Simulation summary

r2SCAN run on anatase HfO2 finished: volume per atom = 14 Å3/atom; vs experimental value: HfO2 (P21/c): volume = 11.53 Å³/atom (diffraction)
LAK run on YAlN2 (P4/mmm, No. 123) finished: volume per atom = 12 Å3/atom
CHGNet 0.3.0 (machine-learned potential) run on PrLiOS (P4/nmm) finished: volume per atom = 17 Å3/atom
MACE-MPA-0 (machine-learned potential) run on PbSrHfSnO6 (Pmmm, No. 47) finished: volume per atom = 14 Å3/atom
rigid-ion Morse (force field) run on Si2GeO6 (C2, No. 5), under uniaxial strain of -1% in the [010] direction finished: volume per atom = 14 Å3/atom
SevenNet-l3i5 (machine-learned potential) run on Fe7Ru (Im-3m) finished: volume per atom = 12 Å3/atom
PBEsol run on TaVSe5 (I4mm, No. 107) finished: volume per atom = 36 Å3/atom
PBEsol run on NbAg (P4/mmm, No. 123), under biaxial strain of -3% in the (001) plane finished: volume per atom = 16 Å3/atom
AM05 run on cubic BaZrO3 (Pm-3m) finished: volume per atom = 15 Å3/atom; vs experimental value: volume = 14.73 Å³/atom (diffraction)
PET-MAD-S 1.6 (machine-learned potential) run on W2Ge3C5 (I-4m2, No. 119) finished: volume per atom = 12 Å3/atom
SevenNet-l3i5 (machine-learned potential) run on BaLaAlO4 (I4mm, No. 107) (remark: doubtful: it relaxed to a cell whose proportions differ from the given one's by over 8%) finished: volume per atom = 14 Å3/atom
PBE run on LiFeO2 (P63mc, No. 186), under biaxial strain of +0.75% in the (0001) plane (remark: not the ground state) finished: volume per atom = 10 Å3/atom